DFT results

## CuPt-type GaAs0.5Sb0.5
PBE results
remark: without LO-TO splitting
highest-frequency Γ mode without LO–TO splitting: 238 cm-1

## monoclinic ordered Sn0.5Ge0.5O2 in No. 14, (001) in-plane biaxial strain of -0.8%
rigid-ion Morse (force field) results
remark: without LO-TO splitting
highest-frequency Γ mode without LO–TO splitting: 874 cm-1

## MoSSe in P63mc
PBE+D3(BJ) results
remark: without LO-TO splitting
highest-frequency Γ mode without LO–TO splitting: 438 cm-1
observed: MoSSe (Janus 2H-type monolayer, P3m1): highest zone-centre phonon 444 cm⁻¹ (monolayer, 10 K, Raman)

## monoclinic Co3IrRu2Ta2 in No. 12
MACE-MPA-0 (machine-learned potential) results
remark: without LO-TO splitting
highest-frequency Γ mode without LO–TO splitting: 236 cm-1

## orthorhombic W3V in No. 65, (010) in-plane biaxial strain of +1.6%
r2SCAN results
remark: without LO-TO splitting
highest-frequency Γ mode without LO–TO splitting: 257 cm-1

## monoclinic MoZrO4 in No. 4
PET-OMAD-S (machine-learned potential) results
remark: without LO-TO splitting
highest-frequency Γ mode without LO–TO splitting: 690 cm-1

## trigonal Bi2Mg2Cd in No. 164
PBEsol results
remark: without LO-TO splitting
highest-frequency Γ mode without LO–TO splitting: 202 cm-1

## rhombohedral NbWCSi in No. 160
MACE-MPA-0 (machine-learned potential) results
remark: without LO-TO splitting
highest-frequency Γ mode without LO–TO splitting: 431 cm-1

## rhombohedral Sn3Hf3N8 in No. 166
MACE-MPA-0 (machine-learned potential) results
remark: without LO-TO splitting
highest-frequency Γ mode without LO–TO splitting: 673 cm-1

## BaTe2 in I4/mcm, -1% biaxial strain in the (001) plane
PET-OMAD-S (machine-learned potential) results
remark: without LO-TO splitting
highest-frequency Γ mode without LO–TO splitting: 171 cm-1

## monoclinic RuHfN in No. 6
PET-OMat-S (machine-learned potential) results
remark: without LO-TO splitting
highest-frequency Γ mode without LO–TO splitting: 567 cm-1

## rhombohedral ordered Hg0.6Zn0.4Se0.4Te0.6 in No. 160
PET-OMAD-S (machine-learned potential) results
remark: without LO-TO splitting
highest-frequency Γ mode without LO–TO splitting: 213 cm-1